Calculated properties

Crystal	Symmetry	System	lab value	Theory	Remark	Result
O$_8$TiVW$_2$	Immm	(001)-plane biaxial strain: +1.2%	-	r²SCAN	not the ground state	density of states N(E) averaged over approximately E$_F$ ± 0.4 eV 0.268 states/eV per atom; spin polarization ratio near the Fermi energy 52.06 %; largest atomic spin magnetic moment 1.538 μ_B
GeO$_4$Sn	P2/c	-	-	SCAN	-	conduction-band effective mass 0.19 m0
rock-salt MgO	-	(111)-plane biaxial strain: +3%, cell clamped out of plane	-	LDA	-	E$_{strained}$ − E$_{unstrained}$ 20.93 meV per atom; mean biaxial stress (tension positive) 11.70 GPa
CsCl-type BrCs	Pm$\bar{3}$m	-	band gap = 7.3 eV (CsCl type, mostly low-temperature values)	GW (G0W0@PBE)	-	calculated E$_g$^dir 6.417 eV
half-Heusler BiLuNi	-	-	-	PBE	-	mean atomic volume 22.2 Å³ per atom
Pt$_3$Sn$_7$	Im$\bar{3}$m	-	-	PW91	-	density of states N(E) averaged over approximately E$_F$ ± 0.4 eV 0.425 states/eV per atom
Li2AuGe	F-43m	-	a = 6.17 Å (diffraction)	PBEsol	-	cell parameter a 6.145 Å; ρ 8.114 g/cc; average distance from each atom to its closest neighbor 2.661 Å; shortest bond length from Au to its first coordination sphere 2.661 Å; largest Au–ligand distance in the first coordination shell 2.661 Å
TiNbSi4	F222	-	-	PBE	-	mean atomic volume 14.5 Å³ per atom